DFT results

Calculations on Be2MgTe3 in Cc, no. 9 with r2SCAN+rVV10 yield a calculated least direct gap of 2.70 eV.
Calculations on beta-Ca3N2 with HSE06 yield a calculated least direct gap of 1.83 eV. Experiment gives Ca3N2 (α, anti-bixbyite, Ia-3) a band gap of 1.55 eV.
With r2SCAN+rVV10, we obtain for AlGeLiS4 in I-4, no. 82 a magnetic moment of 0.00 μB per atom.
With HSE06, we obtain for Ba9O24Si6Y2 in R-3, no. 148 a calculated least direct gap of 6.47 eV.
With PBEsol, we obtain for La4O19Os6 in I23, no. 197 a volume of 12.7 Å³ per atom. In experiments on La4O19Os6 (I23), the volume is 12.78 Å³/atom (diffraction).
With r2SCAN+DMFT at 600 K with a fixed double counting, we obtain for GeOsTi in Ima2, no. 46 a magnetic ions' share of the states at the poorer edge of the gap by DMFT, taken as 0 if there is no gap or a wide band sets it of 0.00 %.
With r2SCAN, we obtain for BaF6KLiZn in F-43m, no. 216 a volume of 13.0 Å³ per atom.
Calculations on AuBi2Na2 in C2/m, no. 12 with r2SCAN yield a magnetic moment of 0.00 μB per atom.
Calculations on the (201) surface plane of BCo2Fe in Pnma, no. 62 with r2SCAN yield a work function of 4.69 eV.
Calculations on the (100) surface plane of pyrochlore Ge2O7Sc2 with r2SCAN (remark: perhaps lowered by a distortion) yield a surface energy of 2.08 J/m².
With r2SCAN, we obtain for Ga5Rh6 in Immm, no. 71 a bulk modulus of 194 GPa.
Calculations on MgSe2Zn in P-4m2, no. 115 with r2SCAN+rVV10 yield a shear modulus of 22 GPa and a Young's modulus of 58 GPa.